DFT results

tetragonal BaNi$_2$As$_2$ (I4/mmm), at 16 GPa by MACE-MPA-0 (machine-learned potential) → volume 16.7 Å³ per atom
CaSnO3 (Amm2) by WC (remark: doubtful: it includes the strain energy of another functional's geometry) → energy relative to the Pm-3m structure -27.44 meV/atom
GaAl$_2$B$_3$As$_6$ (P3m1) by r²SCAN → density 4.616 g/cm³, mean distance to the nearest neighbour 2.199 Å, lattice constant a 3.674 Å, lattice constant c 18.64 Å
CdTe (P6222) by PET-OMAD-S (machine-learned potential) → volume 30.4 Å³ per atom [measured: CdTe (F-43m): volume 34.01 Å³/atom (diffraction)]
TaNbCN (P3m1) by SCAN → volume 10.8 Å³ per atom
NiHg (Pm-3m) by MACE-MPA-0 (machine-learned potential) → volume 15.7 Å³ per atom [measured: NiHg (P4/mmm): volume 13.98 Å³/atom (diffraction)]
Nb2MoRu9 (P4/mmm), at 6 GPa by GGA-PBE → volume 14.3 Å³ per atom
HfSSe (P2$_1$/m), +0.8% uniaxial strain along [001] by PBE+D3(BJ) → lattice constant a 5.963 Å, lattice constant b 3.655 Å, lattice constant c 6.374 Å, density 6.923 g/cm³, mean distance to the nearest neighbour 2.576 Å, shortest distance from Hf to its first shell of neighbours 2.530 Å
HfZrO4 (P-4m2), +1.6% uniaxial strain along [001] by GGA-PBE → mean transverse strain -0.147 %
ZrNbN$_2$ (P4/mmm), +2.4% biaxial strain in the (001) plane by GGA-PBE (remark: without LO-TO splitting) → highest zone-center phonon frequency 509 cm⁻¹
La$_3$Ti$_2$AlO$_9$ (P$\bar{3}$m1) by GGA-PBE → density of states within about 0.4 eV of the Fermi level 0.389 states/eV per atom, spin polarisation near the Fermi level 12.60 %, largest spin moment on one atom 0.327 μB
LaPt$_3$B (P6/mmm), -0.8% biaxial strain in the (0001) plane by r2SCAN+rVV10 → calculated band gap 0.00 eV
LiNaO (P4/nmm), -2.4% biaxial strain in the (001) plane by GGA-PBEsol → energy relative to the unstrained cell 5.088 meV/atom, mean in-plane stress, positive in tension -3.167 GPa
Sr2ZrHfO6 (Pmm2) by GGA-PBEsol → density 6.406 g/cm³, mean distance to the nearest neighbour 2.162 Å, lattice constant a 4.106 Å, lattice constant b 8.217 Å, lattice constant c 4.156 Å, mean distance from the Hf site to its 5 nearest neighbours 2.048 Å
Sr$_2$FeO$_3$Cl (P4/nmm), -3% uniaxial strain along [110] by GGA-PBEsol → mean transverse strain 0.960 %
HfTaC$_2$ (P4/mmm) by r²SCAN → elastic Debye temperature 581.9 K
ZrSSe, nanosheet by rSCAN (remark: doubtful) → electron affinity 5.66 eV
YTaO$_4$ (P$\bar{4}$m2) by GGA-PBE (remark: doubtful) → mean electron effective mass 0.68 electron masses
NaLiS$_2$ (P3m1), +1.5% biaxial strain in the (0001) plane, other dimensions held by GGA-PBEsol (remark: doubtful: the differences between the cells may be largely numerical noise or rounding) → hole mass (harmonic mean over directions) 1.341 m_e
Ge$_5$Se$_2$Te$_3$ (R$\bar{3}$m) by r²SCAN → formation energy -0.04 eV per atom
CoBr2, sheet, on the lattice of CoCl2 by LDA → net magnetic moment 0.91 μB per atom
BN (P63/mmc), +3.6% biaxial strain in the (0001) plane by GGA-PBEsol → mean electron effective mass 0.54 electron masses
HfZr2N3 (P-3m1), -0.5% uniaxial strain along [11-20] by r²SCAN → mean transverse strain 0.104 %
Si5C3 (P-43m) by PBEsol0 → calculated band gap 0.00 eV
fluorite-type AuGa$_2$ by r2SCAN+D3(BJ) → lowest optical phonon at the zone centre (negative if imaginary) 147.9 cm⁻¹
SnGeO$_4$ (Cmmm), +3.6% shear strain between [001] and [010] by rigid-ion Morse (force field) → energy relative to the unstrained cell 3.850 meV/atom, shear stress 3.233 GPa
δ-HAlO$_2$ (Pmn2$_1$) by PBE+D3(BJ) → energy relative to the Pnma structure 21.02 meV/atom
half-Heusler LuPtBi by GGA-PBE → density of states within about 0.2 eV of the Fermi level 0.088 states/eV per atom
Fe (I4/mmm) by GGA-PBE → volume 10.8 Å³ per atom [measured: Fe (Im-3m): volume 11.73 Å³/atom (diffraction)]
Nb$_2$WMoS$_8$ (Pmm2), -1% biaxial strain in the (010) plane by optB88-vdW → density of states within about 0.4 eV of the Fermi level 0.440 states/eV per atom
Ge$_3$Si$_3$N$_8$ (C2), -1% biaxial strain in the (100) plane by MACE-MPA-0+D3(BJ) (machine-learned potential) → energy relative to the unstrained cell 1.957 meV/atom, mean in-plane stress, positive in tension -2.972 GPa
MoSSe (P6$_3$mc), +1.6% uniaxial strain along [1-100], other dimensions held by LDA (remark: without LO-TO splitting) → highest zone-center phonon frequency 444 cm⁻¹ [measured: MoSSe (Janus 2H-type monolayer, P3m1): highest zone-centre phonon 444 cm⁻¹ (monolayer, 10 K, Raman)]